Calculated properties

Experimentally, BiB3O6 (C2) has a band gap of 4.55 eV (single crystal). Calculations on alpha-BiB3O6 in C2 with PBE0 yield a calculated band gap of 6.2 eV.
With LAK, we obtain for V2AlC MAX phase in P63/mmc (remark: without LO-TO splitting) a highest zone-center phonon of 697 cm-1.
Experimentally, CaSi2O5 (P-1) has a formation enthalpy of -2483 kJ/mol (by high-temperature oxide melt calorimetry). With r²SCAN, we obtain for monoclinic CaSi$_{2}$O$_{5}$ a formation energy of -3.1 eV/atom.
As measured, CuCl2 (C2/m) has a = 6.897, b = 3.296, c = 6.816 Å (monoclinic layered, 293 K, x-ray powder diffraction, on the paper's own axes). Calculations on tolbachite (copper(II) chloride) with HSE yield a lattice constant a of 7.405 Å, a lattice constant b of 3.303 Å, a lattice constant c of 7.553 Å and a cell angle β of 119.74 degrees.
With rev-vdW-DF2, we obtain for HfB2O5 in P21/c an isotropic shear modulus of 141 GPa, an isotropic Young's modulus of 352 GPa, an isotropic Poisson's ratio of 0.245, an elastic constant C11 of 400 GPa, an elastic constant C12 of 142 GPa and an elastic constant C13 of 108 GPa.
When CdTe (F-43m) is measured, the band gap is 1.44 eV (298 K). With G₀W₀@r²SCAN, plus r²SCAN's shift by spin-orbit coupling, we obtain for cadmium telluride (geometry optimized at the r²SCAN+rVV10 level) a calculated least direct gap of 1.54 eV.
Experimentally, HoMnO3 (P63cm) has an ordered moment of 3.1 μB (for Mn, roughly, at 2 K, by neutron diffraction, on a powder). With BEEF-vdW, we obtain for HoMnO3 in P63cm (remark: 4f moments left out) a spin moment of Mn of 3.14 μB.
As measured, ZrZn2 (Fd-3m) has a saturation moment per atom of 0.0567 μB. Calculations on C15 ZrZn$_{2}$ in Fd$\bar{3}$m with MS2 yield a magnetic moment of 0.3 μB/atom.